- Nb5Fe (P4/mmm), +0.8% (001) biaxial strain: HISS magnetic moment per atom 0.02 μ_B/atom
- VWS2Te2 (P3m1): rVV10 magnetic moment per atom 0.13 μ_B/atom
- Sr2MnSnO6 (I4/m), ε_biax = +2.4% in the (001) plane, all other strains zero: r2SCAN+rVV10 magnetic moment per atom 0.30 μ_B/atom
- VS2 (R-3m), on the lattice of TaS2: HSE06 hybrid DFT magnetic moment per atom 0.33 μ_B/atom
- Mo2VC (P63/mmc), in the unit cell of Ti2VC: DFT (PBEsol) magnetic moment per atom 0.15 μ_B/atom
- MnAu2Ga (Fm-3m), in the unit cell of MnCu2Ga: OFR2 magnetic moment per atom 0.85 μ_B/atom
- Mn4Zn3GaSi4 (Amm2), on the lattice of Mn4Zn3GaGe4: DFT-LDA magnetic moment per atom 0.72 μ_B/atom
- MoCd4 (Im-3m): HSE06 hybrid DFT magnetic moment per atom 0.80 μ_B/atom
- CoAu3 (P4/mmm): HSE12s (remark: not the ground state) magnetic moment per atom 0.64 μ_B/atom
- FeCo5Al3Si3 (Imm2): TM magnetic moment per atom 0.21 μ_B/atom
- Ca2FeO3 (P-3m1): DFT-LDA magnetic moment per atom 0.67 μ_B/atom
- MnPtNi4 (P2/m): r2SCAN+rVV10 magnetic moment per atom 1.16 μ_B/atom
- BaSr2Mn2O8 (R3m): LDA+U magnetic moment per atom 0.31 μ_B/atom
- CaCuF6 (R-3), ε_biax = +1.6% in the (0001) plane, all other strains zero: HSE06 hybrid DFT magnetic moment per atom 0.12 μ_B/atom
- AgErTe2 (R-3m): HISS magnetic moment per atom 0.75 μ_B/atom
- L10 NiFe, uniaxially strained by +3% along [100]: DFT (PBEsol) magnetic moment per atom 1.62 μ_B/atom [experiment: unstrained NiFe (alloy, Fm-3m): saturation moment per atom = 1.64 μB (magnetic induction)]